Simulation summary

GGA-PBEsol predicts that As3 Mn4 Na4 P1 (No. 25) has a net magnetic moment μ of 0.52 Bohr magnetons per atom.
PET-OMat-S (machine-learned potential) gives Al1 B1 Ga1 N3 (No. 156) (remark: without LO-TO splitting) an ω_max(Γ) of 1142 cm-1.
PBE+D3(BJ) predicts that Al4 S1 Se3 (No. 156) has an elastic modulus C13 of 10.21 GPa, an elastic modulus C33 of 35.66 GPa, an elastic modulus C44 of 9.11 GPa and a Voigt-Reuss-Hill Poisson ratio ν_VRH of 0.248.
r²SCAN predicts that Fe1 O4 Rb5 (No. 31) has a net magnetic moment μ of 0.00 Bohr magnetons per atom.
GGA-PBEsol predicts that MgGd2Ge2 (P4/mbm) has a mean density of states in a window of roughly ±0.2 eV centred on EF of 0.338 states/eV per atom, a spin polarization P close to the Fermi level of -4.47 % and a largest atomic spin magnetic moment of 6.822 μB.
revPBE gives Hf2 La1 Na1 O6 (No. 38) a calculated Eg of 3.85 eV.
MACE-MPA-0 (machine-learned potential) predicts that O6 Pb2 Ti1 Zr1 (No. 25) (+1% biaxial strain in the (001) plane, other dimensions held) (remark: doubtful: it relaxed to a cell whose proportions differ from the given one's by over 8%; without LO-TO splitting) has an ω_max(Γ) of 747 cm-1.
GGA-PBE predicts that mu-Nb6Fe7 (R-3m) (+2% biaxial strain in the (0001) plane, other dimensions held) has a mean nearest-neighbour distance of 2.581 Å, a shortest Fe–X distance (X in the first shell) of 2.453 Å and a maximum first-shell Fe–neighbour separation r_max of 2.955 Å.
r²SCAN gives Al2 As1 Sb1 (No. 156) a harmonic average of the effective mass of holes over crystal directions of 0.252 mₑ.
GGA-PBEsol predicts that C1 Hf1 P3 Ti3 (No. 160) (-4.5% uniaxial strain along [0001], other dimensions held) has a mean density of states in a window of roughly ±0.2 eV centred on EF of 0.487 states/eV per atom.
GGA-PBEsol predicts that Co1 Ni1 Ru2 Si8 (No. 8) (-2% uniaxial strain along [010]) has a calculated Eg of 0.00 eV.
HSE06@PBE gives Al2 In1 P3 (No. 156) (+1% uniaxial strain along [1-100]) a calculated Eg of 1.97 eV.
rev-vdW-DF2 gives AlTiGeN (P-6m2) (-3% biaxial strain in the (0001) plane) a calculated Eg of 0.00 eV.
GGA-PBEsol gives Al1 Li1 O6 Ti2 (No. 25) (remark: doubtful: it includes the strain energy of another functional's geometry) a ΔEf of -2.75 eV atom⁻¹.
GGA-PBEsol predicts that Co1 Li2 Ni1 O4 (No. 119) has a mean density of states in a window of roughly ±0.4 eV centred on EF of 0.539 states/eV per atom, a spin polarization P close to the Fermi level of -31.01 % and a ΔE relative to Imma (form 1) of 71.86 meV atom⁻¹.
GGA-PBE gives Na2 O4 Se1 (No. 70) (+1.6% uniaxial strain along [001]) a cell parameter a of 6.159 Å, a b of 10.33 Å, a length of lattice vector c of 12.98 Å, a ρ of 3.039 g cm⁻³, a mean nearest-neighbour distance of 1.885 Å and a shortest O–X distance (X in the first shell) of 1.676 Å. Experimentally, Na2 O4 Se1 (Fddd) has a = 6.099, b = 10.163, c = 12.59 Å (diffraction, on the paper's own axes). Experimentally, unstrained Na2 O4 Se1 (orthorhombic, Fddd) has a density of 3.213 g/cm³ (290.55 K).
PET-OMat-S (machine-learned potential) predicts that Cu2 In3 Sn1 (No. 38) (at 3 GPa) has an average volume per atom of 20.4 Å^3/atom.
GGA-PBEsol predicts that NbSiC2 (R3m) has a ρ of 4.957 g cm⁻³, a mean nearest-neighbour distance of 1.954 Å, a cell parameter a of 3.185 Å, a length of lattice vector c of 16.59 Å and a Nb-site bond length averaged over the 4 nearest neighbours of 2.073 Å.
GGA-PBE predicts that beta-HgS (remark: without LO-TO splitting) has an ω_max(Γ) of 157 cm-1. In the lab, HgS (F-43m) shows a highest zone-centre phonon of 177 cm⁻¹ (film, optical spectra).
PET-OMat-S (machine-learned potential) predicts that FeNiO3 (R-3) (-1% biaxial strain in the (10-10) plane) has an average volume per atom of 10.1 Å^3/atom.
MACE-MPA-0+D3(BJ) (machine-learned potential) gives Br2 I2 Mg1 Zn1 (No. 25) a lowest optical phonon frequency at Γ (imaginary shown as negative) of 28.94 cm-1.
LDA gives 1T-TiTe2 (No. 164) (+2% biaxial strain in the (0001) plane) an average volume per atom of 25.5 Å^3/atom. In experiments on unstrained TiTe2 (P-3m1), the volume is 26.76 Å³/atom (diffraction).
GGA-PBEsol predicts that Ag1 Cr1 S1 Se1 (No. 160) (+1% uniaxial strain along [0001]) has an average volume per atom of 18.9 Å^3/atom.
HSE06 predicts that Ge2 Hf1 O8 Si1 (No. 12) (on the lattice of HfTi2SiO8) has a calculated smallest valence-to-conduction band gap at the same k-point of 3.774 eV.
PET-OMat-S (machine-learned potential) predicts that CdHgCu2S4 (P3m1) (remark: without LO-TO splitting) has an ω_max(Γ) of 303 cm-1.
r²SCAN gives Pt1 Ru1 (No. 123) (-1.6% biaxial strain in the (001) plane) a cell parameter a of 2.671 Å, a length of lattice vector c of 3.975 Å, a ρ of 17.34 g cm⁻³, a mean nearest-neighbour distance of 2.671 Å, a shortest Pt–X distance (X in the first shell) of 2.671 Å and a maximum first-shell Pt–neighbour separation r_max of 2.742 Å.
HSE06 predicts that Ba1 O6 Pb1 Ti2 (No. 123) has a calculated Eg of 3.08 eV.
PBE+D3(BJ) gives Ga4 Se3 Te1 (No. 156) (-3% biaxial strain in the (0001) plane) a calculated Eg of 0.41 eV.
LDA gives S3 Sb2 (No. 62) a calculated Eg of 1.08 eV. When S3 Sb2 (Pnma) is measured, the band gap is 1.7 eV (antimonite).
GGA-PBE gives Ag1 Al2 Co1 (No. 123) (remark: without LO-TO splitting) an ω_max(Γ) of 341 cm-1.
HSE06 gives Mn2SSe (C2/m) (-0.8% uniaxial strain along [001]) a calculated Eg of 2.23 eV.
HSE06 predicts that Ag3 O4 V1 (No. 2) has a calculated Eg of 2.06 eV.